First-principles data

Calculations on AuTl2 in I4/mcm with r2SCAN meta-GGA yield a cell volume per atom of 25.6 Å^3/atom. Experimentally, it has a volume of 24.60 Å³/atom (diffraction).